Relaxed structures from a DFT study of Ca on Ce's site in CeO2 (Fm-3m)

They can include metastable forms and reference structures, such as a clean host or a free molecule. Learned potentials proposed many of the starting structures, and made any amorphous part.

A periodic cell (CaCe19O40, charge +2), relaxed in DD-RSH-CAM with forces of up to 0.13 eV/Å left:
60
Lattice="-2.7188 5.4377 8.1565 8.1565 5.4377 2.7188 -8.1565 5.4377 -2.7188" pbc="T T T"
O -4.054 4.106 -1.343
O -4.149 6.838 -1.321
Ce -2.725 2.752 0.027
Ce 0.005 5.447 0.01
Ce -5.376 5.309 0.073
Ce -2.733 8.13 0.053
Ca -0.153 10.49 0.051
O 1.334 1.289 0.666
O -6.82 6.78 1.038
O -1.394 4.104 1.34
O 1.407 6.748 1.335
O -4.147 9.525 1.331
O 1.363 4.002 1.375
O -4.083 4.074 1.353
O 4.085 4.154 1.368
O -4.062 6.776 1.445
O -1.494 9.383 1.435
O -1.31 6.753 1.472
O 1.404 9.431 1.476
Ce -2.707 10.898 2.643
Ce -0.135 2.782 2.73
Ce 2.722 5.463 2.713
Ce 0.038 8.149 2.74
Ce -5.426 8.173 2.7
Ce -2.707 5.469 2.771
O -1.346 4.092 4.025
O 1.389 6.772 4.048
O -9.431 9.47 4.005
O -4.037 9.555 4.029
O -1.337 9.582 4.045
O 1.319 4.072 4.122
O 4.081 6.811 4.06
O 6.786 6.838 4.06
O -6.728 9.542 4.104
O -4.145 12.263 4.106
O -1.39 12.273 4.081
O -4.104 6.865 4.17
O 1.376 9.498 4.162
O -1.35 6.824 4.34
Ce -2.721 8.371 5.307
Ce 0.087 5.33 5.407
Ce 2.727 8.13 5.445
Ce -0.012 10.934 5.376
Ce -5.463 10.913 5.471
Ce -2.748 13.596 5.471
O 1.325 12.275 6.628
O -1.289 9.492 6.745
O 1.251 6.85 6.779
O -3.973 6.859 6.765
O -4.065 9.541 6.754
O 1.447 9.586 6.833
O 4.118 9.555 6.758
O -1.393 12.213 6.8
O -4.109 12.206 6.872
O -1.481 6.777 7.529
Ce 2.756 10.839 8.115
Ce 0 13.602 8.133
Ce 0.197 8.384 8.167
O 3.979 9.417 9.422
O 1.457 12.275 9.443
